DFT results

Calculations on hexagonal Ni3Sn with PBEsol yield an average volume per atom of 12.4 Å³ per atom. Experiment gives it a volume of 12.89 Å³/atom (diffraction).

With PBE+D3(BJ), we obtain for Ga2TeSe [P-6m2, hexagonal] an average volume per atom of 27.2 Å³ per atom.

With r2SCAN, we obtain for zinc-blende SnGe an average volume per atom of 28.8 Å³ per atom.

Calculations on In2AlGaTe4 [P3m1, trigonal] with MACE-MPA-0+D3(BJ) (machine-learned potential) yield an average volume per atom of 32.6 Å³ per atom.

With LDA, we obtain for PdIr3Si8 [Cmmm, orthorhombic] an average volume per atom of 15.1 Å³ per atom.

With MACE-MPA-0 (machine-learned potential), we obtain for InGa3P3Sb [P1, triclinic] an average volume per atom of 24.3 Å³ per atom.

Calculations on SnSiO4 [Pmn21] with rigid-ion Morse (force field) yield an average volume per atom of 10.1 Å³ per atom.

Calculations on rock-salt GaP [Fm-3m] with MACE-MPA-0 (machine-learned potential) yield an average volume per atom of 16.8 Å³ per atom. As measured, GaP (F-43m) has a volume of 20.24 Å³/atom (diffraction).

With MACE-MPA-0 (machine-learned potential), we obtain for Pb2HfSnO6 [Pmm2, orthorhombic] an average volume per atom of 14.4 Å³ per atom.

With PBEsol, we obtain for CuAu-ordered AlGaAs2 [P-4m2] an average volume per atom of 23.2 Å³ per atom.

With rigid-ion Morse (force field), we obtain for SnGeSi2O8 [Pmmm, orthorhombic] an average volume per atom of 9.5 Å³ per atom.

Calculations on InAl3As3Sb [Cm, monoclinic] with PBEsol yield an average volume per atom of 25.6 Å³ per atom.

With SevenNet-0 (machine-learned potential), we obtain for Zr2SnSiO8 [I-4m2, tetragonal] an average volume per atom of 12.5 Å³ per atom.

Calculations on ZrS2 (zirconium disulphide) [P2_1/c, monoclinic] with PBEsol yield an average volume per atom of 19.9 Å³ per atom.

Calculations on Tl2SnCl6 (thallium hexachlorostannate) [Fm-3m, cubic] with WC yield an average volume per atom of 26.6 Å³ per atom. As measured, it has a volume of 27.53 Å³/atom (diffraction).

With SevenNet-0+D3(BJ) (machine-learned potential), we obtain for Bi4S4I3Cl [Pm, monoclinic] an average volume per atom of 28.8 Å³ per atom.

Calculations on Li4TaNb3O12 [R3] with MACE-MPA-0 (machine-learned potential) yield an average volume per atom of 11.1 Å³ per atom.

Calculations on Ge2STe [Cm] with PBE yield an average volume per atom of 24.6 Å³ per atom.

Calculations on Sn3GeSe8 [P-3m1, trigonal] with LDA yield an average volume per atom of 23.9 Å³ per atom.

With MACE-MPA-0 (machine-learned potential), we obtain for GeSi3 [P3m1] an average volume per atom of 21.2 Å³ per atom.

With PBE, we obtain for Zr2TaTiSi8 [Cm, monoclinic] an average volume per atom of 15.7 Å³ per atom.

Calculations on WMo3Te3S2Se3 [Pm, monoclinic] with r²SCAN+rVV10 yield an average volume per atom of 21.9 Å³ per atom.

With PBE, we obtain for PtCoNi2Al4 [P4mm] an average volume per atom of 12.7 Å³ per atom.

Calculations on CuPt-ordered In2PAs with PBE yield an average volume per atom of 27.8 Å³ per atom.